{"formula": "trigonal NbSi₄C₃Ge₂", "sg": "P3m1", "case": "at a pressure of 9 GPa", "xc": "GGA-PBEsol", "density of states within about 0.2 eV of the Fermi level [states/eV per atom]": 0.360}
{"formula": "cubic ordered Al₀.₇₅In₀.₂₅N", "sg": "Pm3̄m", "xc": "PET-OMAD-S (machine-learned potential)", "formation energy [eV/atom]": -0.8}
{"formula": "cubic Co₂NiTe₄", "sg": "Fd3̄m", "xc": "GGA-PBE", "density of states within about 0.4 eV of the Fermi level [states/eV per atom]": 0.420}
{"formula": "MnSbSe2I", "sg": "C2/m", "case": "+3% biaxial strain in the (001) plane", "xc": "GGA-PBE", "volume [Å³/atom]": 29, "measured": "unstrained MnSbSe2I (C2/m): volume = 27.15 Å³/atom (153 K, diffraction)"}
{"formula": "Co4Pd", "sg": "Cmcm", "case": "+3% uniaxial strain along [100]", "xc": "GGA-PBE", "longest distance from Co to its first shell of neighbours [Å]": 3.120, "mean transverse strain [%]": -0.983}
{"formula": "tetragonal ordered Ba₀.₅Sr₀.₅TiO₃", "sg": "P4/mmm", "case": "-0.8% axial strain in the [001] direction", "xc": "GGA-PBE", "mean transverse strain [%]": 0.209}
{"formula": "MgSnO₂", "case": "atomically thin sheet", "xc": "GGA-PBE", "remark": "doubtful", "ionization potential [eV]": 5.4}
{"formula": "rhombohedral NiW", "sg": "R3̄m", "xc": "GGA-PBEsol", "density of states within about 0.2 eV of the Fermi level [states/eV per atom]": 1.090, "mean Fermi velocity [10⁵ m/s]": 4.260}
{"formula": "WMoS3Se", "sg": "P3m1", "case": "+1% biaxial strain in the (0001) plane", "xc": "optB88-vdW", "hole mass (harmonic mean over directions) [m_e]": 0.741, "energy relative to the unstrained cell [meV/atom]": 3.086, "mean in-plane stress, positive in tension [GPa]": 2.559}
{"formula": "TlSe-type InKS₂", "sg": "I4/mcm", "xc": "MACE-MPA-0 (machine-learned potential)", "elastic constant C44 [GPa]": 9.18, "Poisson's ratio (Hill average)": 0.255, "longitudinal speed of sound in a polycrystal [km/s]": 3.525, "transverse speed of sound in a polycrystal [km/s]": 2.023, "elastic Debye temperature [K]": 223.5}
{"formula": "cubic HfMg₄SiO₈", "sg": "F4̄3m", "xc": "MACE-MPA-0 (machine-learned potential)", "formation energy [eV/atom]": -3.0}
{"formula": "orthorhombic NiPtW₂", "sg": "Pmmm", "xc": "GGA-PBEsol", "volume [Å³/atom]": 14}
{"formula": "trigonal V₁₀BGe₆", "sg": "P3̄1m", "xc": "GGA-PBE", "lattice constant a [Å]": 7.301, "lattice constant c [Å]": 4.946}
{"formula": "tetragonal NiFeMn₂", "sg": "P4/mmm", "xc": "PET-MAD-S 1.6 (machine-learned potential)", "volume [Å³/atom]": 10}
{"formula": "orthorhombic Ag₂S", "sg": "Cmcm", "case": "(100) in-plane biaxial strain of +1.2%", "xc": "GGA-PBEsol", "lattice constant a [Å]": 4.611, "lattice constant b [Å]": 7.021, "lattice constant c [Å]": 7.284, "density [g/cm³]": 6.980, "mean distance to the nearest neighbour [Å]": 2.414, "shortest distance from Ag to its first shell of neighbours [Å]": 2.387, "measured": "unstrained Ag2S (acanthite, P21/c): density = 7.3 g/cm³ (specific gravity)"}
{"formula": "Ti3Mo3Co7", "sg": "R3m", "case": "+1.5% biaxial strain in the (11-20) plane", "xc": "GGA-PBE", "density of states within about 0.4 eV of the Fermi level [states/eV per atom]": 1.236}